Simulation summary

In2Al2As3Sb (space group R3m) was studied in PET-MAD-S 1.6 (machine-learned potential), where its atomic volume equals 27 Å^3/atom. Within r²SCAN+D3(BJ), ZrMoS3Te (space group P3m1) is found to have an atomic volume of 21 Å^3/atom. Ta3NbAsP3 (space group Cm) was studied in SOGGA, where its atomic volume equals 16 Å^3/atom. Within PET-OMAD-S (machine-learned potential), Pb2SnS3 (space group P-3m1) is found to have an atomic volume of 25 Å^3/atom. Within r²SCAN+rVV10, Ir2Ni (space group P-3m1) (+1% uniaxial strain along [11-20]) is found to have an atomic volume of 13 Å^3/atom. Within r²SCAN+rVV10, Sc3Co6In2Ga (space group C2/m) is found to have an atomic volume of 14 Å^3/atom. Within HSE06 hybrid DFT, BaB2ZrS3O3 (space group P1) is found to have an atomic volume of 18 Å^3/atom. Sn3Pt2S8Se2 (space group P3m1) (uniaxially strained by -1.5% along [11-20]) was studied in r²SCAN+rVV10+SOC, where its atomic volume equals 22 Å^3/atom. Within PET-OMat-S (machine-learned potential), CaGeTe2 (space group R-3m) is found to have an atomic volume of 30 Å^3/atom. Na2Al2Po3Te (space group Fmm2) was studied in HSE06 hybrid DFT, where its atomic volume equals 31 Å^3/atom. MnGe4 (space group Im-3m) was studied in r2SCAN meta-GGA (remark: doubtful), where its atomic volume equals 19 Å^3/atom. LuSbO4 (space group C2/m) was studied in r2SCAN meta-GGA, where its atomic volume equals 15 Å^3/atom. Within DFT-LDA, HgGaAsS (space group R3m) is found to have an atomic volume of 23 Å^3/atom. Within HSE03, Ba2Zr2AsP (space group Imma) is found to have an atomic volume of 33 Å^3/atom. Within mBEEF, Cd2La2Sb2N (space group I4/mmm) is found to have an atomic volume of 26 Å^3/atom. CaSrNF (space group R3m) was studied in HSE06 hybrid DFT, where its atomic volume equals 18 Å^3/atom. Within DFT-LDA, MoNb5N6 (space group P-62m) is found to have an atomic volume of 10 Å^3/atom. Within MACE-MPA-0 (machine-learned potential), SrLaPd6Au4 (space group Immm) is found to have an atomic volume of 20 Å^3/atom. SbNO (space group Cc) (+0.5% biaxial strain in the (001) plane) was studied in HSE06 hybrid DFT, where its atomic volume equals 21 Å^3/atom. Ca2LaNbO6 (space group C2/m) was studied in r2SCAN meta-GGA, where its atomic volume equals 14 Å^3/atom. Within DFT (PBEsol), ZrCuAl (space group Imma) is found to have an atomic volume of 16 Å^3/atom. Within vdW-DF3-opt1, MgSrF2 (space group R-3m) is found to have an atomic volume of 19 Å^3/atom. Cs3NaMoWO8 (space group P3m1) was studied in DFT (PBEsol), where its atomic volume equals 20 Å^3/atom. zinc-blende GaN (space group F-43m) (+2.4% biaxial strain in the (110) plane) was studied in DFT (PBEsol), where its atomic volume equals 12 Å^3/atom. Measurements on unstrained GaN (P63mc) find a volume of 11.52 Å³/atom (diffraction).